NiSeO3 [Pnma] was studied in DFT-PBEsol (remark: not the ground state; doubtful), where its hole effective mass m_h* harmonically averaged over directions equals 1.598 m_0.
C8H8I4 [P21/c] (+3% uniaxial strain along [010]) was studied in HSE06+D3(BJ), where its CBM effective mass equals 1.75 m_0.
ordered In0.5Al0.5P0.25As0.75 [Cmmm] was studied in DFT-r2SCAN, where its cell volume per atom equals 20.3 Å3/atom.
Within DFT-r2SCAN, CdOsH6 [R-3] is found to have a calculated E_g of 0.00 eV.
In experiments on Bi2Se3 (tetradymite, R-3m), the band gap is 0.27 eV (298 K). Within HSE06+D3(BJ), Bi2Se3 [P-3m1] is found to have a calculated E_g of 0.79 eV.
Mg4Zn2Se5Te [P3m1] was studied in BEEF-vdW, where its hole effective mass m_h* harmonically averaged over directions equals 0.511 m_0.
RuNi3Cu4 [P-4m2] was studied in DFT-PBEsol, where its near-Fermi-level density of states (DOS, window half-width ≈ 0.2 eV) equals 1.145 states/eV per atom, its spin polarization near the Fermi level equals -21.33 %, its maximum site-projected spin moment equals 0.918 Bohr magnetons, its magnetocrystalline anisotropy K per atom (K > 0 for an easy axis) equals 0.071 meV atom⁻¹, its MAE density (easy axis if positive) equals 1.008 MJ/m³ and its orbital magnetic moment of the most magnetic element equals 0.027 Bohr magnetons.
Within HSE06+D3(BJ), As4S3 [R-3m] (remark: doubtful: it includes the strain energy of another functional's geometry) is found to have an enthalpy of formation of -0.07 eV atom⁻¹.
Measurements on unstrained ZrTe (P-6m2) find a volume of 23.68 Å³/atom (diffraction). Within r2SCAN-L, WC-type ZrTe (ε_[11-20] = +2.4%, uniaxial) is found to have a cell volume per atom of 24.6 Å3/atom.
ordered SrSe0.5Te0.5 [P4/nmm] was studied in PET-OMAD-S (machine-learned potential), where its cell volume per atom equals 38.3 Å3/atom.
Within DFT-r2SCAN, LaZnSi2 [P2_1/m] is found to have a shortest Zn–neighbor distance in the first coordination shell of 2.420 Å and a largest Zn–ligand distance in the first coordination shell of 2.532 Å.
Within PBEsol+SOC, Y4SnPTe2 [P2/m] is found to have a near-Fermi-level density of states (DOS, window half-width ≈ 0.2 eV) of 0.341 states/eV per atom.